Q: What does PET-OMAD-S (machine-learned potential) give for lanthanum ditelluride (LaTe2) (C2/m)?
A: The mean atomic volume is 35.8 Å3/atom.
As measured, LaTe2 (P4/nmm) has a volume of 31.74 Å³/atom (diffraction).